Calculations on orthorhombic La-Rh-Ga compound LaRhGa3 [Cmcm] with DFT (r2SCAN) yield a number of electrons in occupied 5d states per La atom of 2.1, a centre of gravity of the occupied La 5d states with respect to the Fermi energy of -2.48 eV, a number of electrons in occupied 4f states per La atom of 0.2, a centre of gravity of the occupied La 4f states with respect to the Fermi energy of -1.72 eV, a number of electrons in occupied 4d states per Rh atom of 8.4 and a centre of gravity of the occupied Rh 4d states with respect to the Fermi energy of -2.42 eV.
With r²SCAN+rVV10, we obtain for Cs2MgCrS4 [Fddd] a heat of formation of -1.3 eV/atom.
Calculations on hexagonal Zr-Ti compound Zr4Ti3 [P6_3/m] with DFT (r2SCAN) yield an EFG tensor eigenvalue V_zz for Ti of -0.55 ×10²¹ V/m², a (V_xx − V_yy)/V_zz at the Ti site of 0.90, a size of the Ti NMR quadrupolar coupling C_Q of 3.27 MHz and a highest NQR transition frequency for Ti of 0.640 MHz.
Calculations on monoclinic C10H14CuO4 [P2_1/c] with r²SCAN+rVV10 yield a heat of formation of -0.3 eV/atom.
As measured, Ba2In2O5 (Ima2) has an optical gap of 2.94 eV (at an unstated temperature, by diffuse reflectance spectroscopy, on a polycrystal). With DFT (r2SCAN), we obtain for monoclinic barium indium oxide (Ba2In2O5) [C2/m] a calculated band-gap energy of 2.3 eV.
With DFT (r2SCAN), we obtain for orthorhombic elemental silicon (Si) [Pbam] an average QTAIM charge of Si of 0.00 e.
With r²SCAN+U, we obtain for monoclinic BiCu(PO4)2 [P2_1/m] a mean atoms-in-molecules (AIM) basin volume for Bi of 16.0 Å³, a mean atoms-in-molecules (AIM) basin volume for Cu of 10.7 Å³, a mean atoms-in-molecules (AIM) basin volume for P of 2.8 Å³ and a mean atoms-in-molecules (AIM) basin volume for O of 15.2 Å³.
Calculations on cubic Ti-Co-In compound TiCo4In [F-43m] with DFT (r2SCAN) yield an intraband plasma frequency of 3.52 eV, an rms band velocity at the Fermi level of 2.11 ×10⁵ m/s, a ρλ of 8.90 ×10⁻¹⁶ Ω m² and a degree of spin polarization of the current of -2 %.
Calculations on cubic Zr-Cu-In compound ZrCu4In [F-43m] with DFT (r2SCAN) yield a mean atoms-in-molecules (AIM) basin volume for Zr of 14.6 Å³, a mean atoms-in-molecules (AIM) basin volume for Cu of 13.5 Å³ and a mean atoms-in-molecules (AIM) basin volume for In of 18.6 Å³.
With DFT (r2SCAN), we obtain for FePd6Ag3 [P21/m] an average QTAIM charge of Fe of 0.85 e, an average QTAIM charge of Pd of -0.20 e and an average QTAIM charge of Ag of 0.12 e.
Calculations on tetragonal Nb-Mo-Rh compound Nb2MoRh [P4/mmm] with DFT (r2SCAN) yield a real part of the dielectric function at 633 nm of -6.8 and an imaginary permittivity ε″ at 633 nm of 49.
With DFT (r2SCAN), we obtain for monoclinic magnesium hafnium oxide Mg2HfO4 [C2/m] an electron effective mass of 0.57 m_e.
With DFT (r2SCAN), we obtain for tetragonal barium ruthenium gallium carbide BaRu2Ga2C [P4/mmm] a Ba-5d N(E_F) per eV per Ba atom of 0.22, a Ru-4d N(E_F) per eV per Ru atom of 0.29, a Ga-4s N(E_F) per eV per Ga atom of 0.028, a Ga-4p N(E_F) per eV per Ga atom of 0.24 and a C-2p N(E_F) per eV per C atom of 0.097.
Calculations on orthorhombic Fe-Pt-Al compound FePtAl [Cmcm] with DFT (r2SCAN) yield a L* value of 79, a colour parameter a* of 3, a b* of 9 and a metric chroma C*_ab of 9.
Calculations on tetragonal lanthanum ruthenium iridium phosphide LaRuIrP2 [I-4m2] with DFT (r2SCAN) yield an imaginary part of the interband dielectric function at 0.5 eV of 38, an imaginary part of the interband dielectric function at 0.75 eV of 20, an imaginary part of the interband dielectric function at 1 eV of 16, an imaginary part of the interband dielectric function at 1.25 eV of 12, an imaginary part of the interband dielectric function at 1.5 eV of 13 and an imaginary part of the interband dielectric function at 2 eV of 16.
With r²SCAN+rVV10, we obtain for CuClF2 [P-1] a first-neighbor distance r(Cu–F) of 1.90 Å and a NN Cl–Cl separation of 1.99 Å.